columbite-type MgNb2O6, (010) face
functional: band alignment in G0W0 (on r²SCAN's bands)
remark: about 0.7 eV less on a face of like energy
G₀W₀ ionisation potential (IP): 8.79 eV
depth of the G0W0 quasiparticle conduction band edge below the vacuum level: 3.22 eV

Na3GeSe3 [P21/c]
functional: DFT-HSE06
calculated Eg: 2.90 eV

Ag3Sn [Pmmn]
functional: DFT (LDA)
mass per unit volume: 10.48 g/cm3
density of states at the Fermi level: 0.27 per eV per atom
measured: density = 9.93 g/cm³ (Cu3Ti type (oP8))

BiScTe3 [R3m, No. 160], (0001) face
functional: r²SCAN+D4
surface formation energy: 0.20 J m-2

CuCdGaS3 [I-42d, No. 122]
functional: DFT-r2SCAN
modulus of rigidity: 28 GPa
elastic modulus: 75 GPa

Cu2ZnSnTeSe3 [Cm]
functional: DFT-HSE06
calculated lowest direct bandgap: 0.50 eV
calculated Eg^SOC: 0.40 eV

Zr3TiC4 [Cmmm, No. 65]
functional: DFT-r2SCAN
incompressibility: 234 GPa

Pb8In15AlO40 [Cm, No. 8], (021) face
functional: DFT-r2SCAN
surface formation energy: 0.75 J m-2

NdMnIrSi2 [P4/nmm, No. 129]
functional: DFT-r2SCAN
incompressibility: 115 GPa

Y4ZrN5 [C2/m, No. 12]
functional: DFT-r2SCAN
average surface energy of the equilibrium crystal shape: 1.215 J m-2
relative area of the most exposed facet family in the Wulff construction: 67 %
flatness of the Wulff construction: 1
particle elongation (Gibbs–Wulff construction): 1.01
degree of sphericity of the equilibrium crystal habit: 0.81
formation energy ΔEf for a 5 nm crystallite: -1.815 eV atom⁻¹

Cu2GeTe3 [Imm2, No. 44]
functional: r²SCAN+rVV10
mass per unit volume: 6.11 g/cm3
formation energy ΔEcp relative to the most competing phases: 15 meV atom⁻¹
E_coh: 3.40 eV atom⁻¹
density of states at the Fermi level: 0.16 per eV per atom
measured: Cu2GeTe3 (cubic, F-43m): density = 6.11 g/cm³ (X-ray density from measured cell)

Nb3B2 [P4/mbm]
functional: DFT (LDA)
formation energy per atom: -0.68 eV atom⁻¹

Tl6SnBr8 [R-3, No. 148]
functional: r²SCAN+rVV10
formation energy per atom: -0.90 eV atom⁻¹

orthorhombic Ta3N5
functional: DFT-HSE06
HSE06 bulk modulus: 265 GPa
shear modulus (HSE06): 112 GPa
HSE06 Young's modulus: 295 GPa

Gd10S19 [P42/n, No. 86]
functional: DFT-r2SCAN
particle elongation (Gibbs–Wulff construction): 1
flatness of the Wulff construction: 1.14
relative area of the most exposed facet family in the Wulff construction: 25 %
average surface energy of the equilibrium crystal shape: 0.72 J m-2
formation energy ΔEf for a 5 nm crystallite: -1.931 eV atom⁻¹

TiPt8 [I4/mmm, No. 139], (211) face
functional: DFT-r2SCAN
surface formation energy: 2.15 J m-2

BaYMg17 [R3m, No. 160]
functional: DFT (LDA)
average vacancy-set energy: 0.95 eV

BaMg9In3 [C2/m, No. 12]
functional: DFT-r2SCAN
modulus of rigidity: 26 GPa
elastic modulus: 64 GPa

InSbTe3 [R3m, No. 160]
functional: vdW-DF-cx
formation energy per atom: -0.18 eV atom⁻¹

Mo2As3P [Cm, No. 8], (20-1) face
functional: DFT-r2SCAN
remark: on the second side of (20−1), N next to P, H to As
activation barrier Ea for NH3(ads) dissociation calculated with the r2SCAN functional: 1.11 eV
r2SCAN activation energy for NH3 dissociation from the gas phase: 0.35 eV
r²SCAN co-adsorption energy of adjacent NH3 fragments: -0.06 eV
DFT-r2SCAN transition-state energy for bond cleavage in NH3: 0.35 eV

Hf2CAs [P63/mmc, No. 194]
functional: DFT-r2SCAN
volume: 15.8 Å³ per atom

ternary skutterudite Rh2Ge3S3 [R-3], (10-14) surface
functional: DFT-r2SCAN
surface formation energy: 1.13 J m-2

stannite Ag2CdGeSe4, (001) face
functional: r²SCAN+rVV10
semilocal EA: 4.84 eV
semilocal ionization energy: 5.11 eV

MnAu4 [I4/m]
functional: DFT-r2SCAN
net spin moment: 0.87 μ_B/atom
measured: net moment = 0.82 μB/atom (at 4 K, by SQUID magnetometry, on a polycrystal)

NaCu6O8 [Fm-3m, No. 225], (331) face
functional: DFT-r2SCAN
surface formation energy: 0.83 J m-2

Cd4ZnS5 [R3m, No. 160], P substituting for S
functional: the study of a defect (r²SCAN, against HSE06's band edges, with one trapped carrier's self-interaction removed)
mid-gap defect formation energy in the most favourable chemical-potential limit: 0.85 eV

Pd5Se2 [C2/c], (111) surface
functional: DFT-r2SCAN
surface formation energy: 0.71 J m-2

Ti8Si [C2/m, No. 12]
functional: DFT-PBEsol
volume: 15.7 Å³ per atom

GdTiO3 [Pnma, No. 62]
functional: DFT-r2SCAN
net spin moment: 1.20 μ_B/atom
measured: saturation moment per atom = 1.2 μB (single crystal, magnetometry)

Sn6SiO8 [F-43m, No. 216]
functional: DFT-r2SCAN
incompressibility: 42 GPa

Ta2V3C4 [C2/m], (31-2) surface
functional: the study of adsorption in HSE06+D4 (starting from r²SCAN's structures)
O adsorption energy (HSE06+D4): -1.51 eV

Ca2VO4 [Pbam]
functional: r²SCAN+U
modulus of rigidity: 80 GPa
elastic modulus: 203 GPa